DFT results

Compound	Symmetry	System	Method	Remark	Result	lab value
PtCu5	C2/m, no. 12	(100) face, 20.9 Å film	MEAM (force field)	-	surface energy 1.26 J m-2	-
PdNiGeSi	Pmn21	(100) surface, 5.2 Å film	r2SCAN	-	work function Φ 4.53 eV	-
FeGa3	P42/mnm	Ge substituting for Ga (3-fold site), 8.33% Ge	PBEsol	-	lattice constant a 6.213 Å; cell parameter along the c axis 6.440 Å; average distance from the dopant site to its 3 nearest neighbors 2.374 Å; ΔV_atom/V_atom -0.274 %	-
CdBe3SSe3	R3m, no. 160	N substitutional on S, 1 in 4	MACE-MPA-0 (machine-learned potential)	-	energy of substitution 0.97 eV	-
Zn5S3SeTe	Imm2, no. 44	(010) face, 7.9 Å film	HSEsol	-	ionization energy 5.76 eV	-
Mg3Zn2O5	C2/m	(100) surface, 13.0 Å film	PBEsol	-	mean distance to the closest neighbouring atom 2.016 Å; separation of the film's two opposite outermost atomic planes 12.07 Å; min. internuclear distance 1.865 Å	-
H2CrO2	Cmc21	sheet, 2 layers	HSEsol	not the ground state	ionization energy 3.65 eV	-
1T-platinum diselenide	-	two-dimensional crystal, 2 layers	PBE	-	conduction band minimum below the vacuum level 4.60 eV	-
ilmenite-type ZnGeO3	R-3	-	r2SCAN+D3(BJ)	-	cell volume per atom 9.8 Å3/atom	-
GaAlIn2O6	Cm, no. 8	-	PBE	-	formation energy from the elements -1.88 eV/atom	-
pyrargyrite silver thioantimonite	R3c, no. 161	Pb substitutional on Sb, 1 in 4	PBE	-	calculated widest DOS gap near the Fermi level EF 0.396 eV; calculated highest occupied to lowest unoccupied eigenvalue gap 0.000 eV	undoped Ag3SbS3 (pyrargyrite, R3c): band gap 1.84 eV (powder, diffuse reflectance spectroscopy)
W2CO	P3m1	(11-20) surface, 7.3 Å film	r2SCAN	doubtful: the gap is so narrow that the bands may be crossed or inverted	calculated band gap 0.12 eV	-
HfZrC2	Pmmn	(010) surface, 4.6 Å film	PBE	-	electronic density of states near the Fermi level (within about 0.2 eV) 0.115 states/eV per atom	-
Ge (germanium)	P43212, no. 96	(001) face, 5.4 Å film, hydrogen-capped	HSE06	-	calculated Eg^dir 2.648 eV	-
alpha-rhodium(III) oxide	-	neutral O vacancy, 40-atom cell, Rh-rich	PET-OMat-S+D3(BJ) (machine-learned potential)	-	E_f 1.75 eV	-
AuGa	-	(001) film, about 9 Å thick	LDA	-	work function Φ 4.51 eV	-